With GGA-PBE, we obtain for Nb2C (space group #164) an atomic volume of 14.1 Å³/atom.
With GGA-PBE, we obtain for NaLiCO3 (space group #12) an atomic volume of 11.5 Å³/atom. Experimentally, NaLiCO3 (P1) has a volume of 10.78 Å³/atom (295 K, diffraction).
Calculations on TiO2 (space group #180) with rigid-ion Morse (force field) yield an atomic volume of 19.2 Å³/atom. In experiments on TiO2 (P42/mnm), the volume is 10.41 Å³/atom (diffraction).
Calculations on Al2Cu (space group #164) with GGA-PBE yield an atomic volume of 14.8 Å³/atom. Experimentally, Al2Cu (I4/mcm) has a volume of 14.96 Å³/atom (diffraction).